Computed values

Sc2SbTe [R3m, No. 160], (11-20)-oriented surface, 8.1 Å film
functional: PBEsol
electronic DOS in a window of about ±0.2 eV centered on the Fermi energy: 0.725 states/eV per atom

SrN6 [Fddd, No. 70], (010)-oriented surface, 14.4 Å film
functional: PBEsol
ionization energy: 5.64 eV

SrCuSF [P4/nmm, No. 129]
functional: r²SCAN
a-axis lattice constant: 3.935 Å
unit-cell edge length c: 8.662 Å
measured: a = 3.957, c = 8.66 Å (diffraction)

IrPtSn4 [P4/mmm, No. 123], (101)-oriented surface, 14.8 Å film
functional: vdW-DF-cx
remark: doubtful: it includes the strain energy of another functional's geometry
surface energy γ: 0.88 J/m^2

VTe4 [P4/mcc, No. 124], (100)-oriented surface, 6.4 Å film
functional: PBEsol+DMFT
long-time d-shell moment in the paramagnet (maximum over sites): 0.399 Bohr magnetons
instantaneous d-shell moment (maximum over sites): 1.918 Bohr magnetons
quasiparticle mass enhancement 1/Z: 1.165

TaNb3Mo [P-1, No. 2], vanadium dopant on a tantalum site, 1 in 6
functional: r2SCAN+SOC
remark: doubtful: it includes the strain energy of another functional's geometry
substitutional energy: 0.28 eV

Ca2Cr3O8 [C2/m, No. 12], (110)-oriented surface, 5.1 Å film
functional: HSE06
remark: doubtful: the cells may be in different spin or electronic states, so their differences needn't come from the stated change
calculated E_g: 0.00 eV

Mg5Sc3 [Cmmm], Nb substituting for Sc (14-fold site), 1 in 12
functional: PBEsol
substitutional energy: 1.31 eV

ScInO3 [R-3], Cl substituting for O, 16.7% Cl
functional: PBEsol
calculated maximum bandgap in the neighbourhood of the Fermi energy: 1.923 eV
calculated highest occupied to lowest unoccupied eigenvalue gap: 0.000 eV

Sc2HfIr3 [P4/mmm, No. 123], (110)-oriented surface, 4.4 Å film
functional: r²SCAN
surface energy γ: 1.85 J/m^2

Nb2MnSi2 [P4/mbm, No. 127], (100)-oriented surface, 6.3 Å film
functional: PBEsol
remark: not the ground state
electronic DOS in a window of about ±0.2 eV centered on the Fermi energy: 0.821 states/eV per atom
electron spin polarization in an energy window around E_F: 37.84 %
maximum atom-resolved spin moment: 1.941 Bohr magnetons

Gd2Si2O7 [P21/c, No. 14], neutral vacancy on the oxygen sublattice (VO) (site 3 of 4), 44-atom cell, from the pure elements
functional: SOGGA
remark: doubtful: it includes the strain energy of another functional's geometry
formation energy E_f: 5.95 eV

Li3TaO4 [P2/c, No. 13], neutral vacancy on the lithium sublattice (VLi) (site 4 of 6), 48-atom cell
functional: DD-RSH-CAM
calculated maximum bandgap in the neighbourhood of the Fermi energy: 4.205 eV
calculated highest occupied to lowest unoccupied eigenvalue gap: 3.060 eV
total spin moment per cell: 1 Bohr magnetons
maximum atom-resolved spin moment: 0.502 Bohr magnetons
measured: undoped Li3TaO4 (alloy, Fm-3m): band gap 4.65 eV

Ba2CaPd3O6 [Fmmm, No. 69]
functional: AM05
calculated maximum bandgap in the neighbourhood of the Fermi energy: 1.380 eV
calculated highest occupied to lowest unoccupied eigenvalue gap: 1.380 eV

Mg2SiO4 [P-3m1, No. 164], arsenic dopant on a silicon site (AsSi), 1 in 6
functional: PET-OMat-S (machine-learned potential)
substitutional energy: 6.07 eV

CaZnPb, slab cut parallel to the (10-10) plane, about 12 Å thick, with Hg for the outermost Zn
functional: PBEsol
electronic DOS in a window of about ±0.2 eV centered on the Fermi energy: 0.520 states/eV per atom